[DFT-PBEsol] zinc-blende InP [F-43m]: calculated energy band gap = 0.34 eV [experiment: band gap = 1.42 eV]
[DFT-PBEsol] CdIn2Se4 [I-42m], (101) surface, 5.3 Å film: calculated energy band gap = 1.26 eV [experiment: bulk CdIn2Se4 (P-42m): band gap = 1.55 eV (photocurrent spectral response in a photoelectrochemical cell)]
[DFT-PBEsol] W₂MoSi₆ [Fmmm, orthorhombic], (001) surface, t_film = 20.4 Å: calculated energy band gap = 0.00 eV
[HSE06@PBE] Cs3KCl4 [Im-3m]: calculated energy band gap = 6.31 eV
[HSE06@PBE] alpha-magnesium hydride [P4₂/mnm, tetragonal], (001) surface, t_film = 15.0 Å: calculated energy band gap = 4.46 eV
[SCC-DFTB+LJ (tight binding)] lonsdaleite (carbon), (0001) surface, 12.5 Å slab, dangling bonds saturated with H: calculated energy band gap = 7.04 eV [experiment: bulk C (diamond, Fd-3m): band gap = 5.5 eV (300 K)]
[DFT (LDA)] LuScGe₂O₇ [C2, monoclinic]: calculated energy band gap = 4.00 eV
[PBE0@PBE] ZrSnO₄ [Pmma, orthorhombic]: calculated energy band gap = 5.42 eV